Mn3IrN (Pm-3m): calculated and measured properties

Volume: calculated: PET-OMat-S (machine-learned potential) 11.47 Å³/atom; SevenNet-0 (machine-learned potential) 11.87 Å³/atom | expt.: 11.98 Å³/atom (diffraction)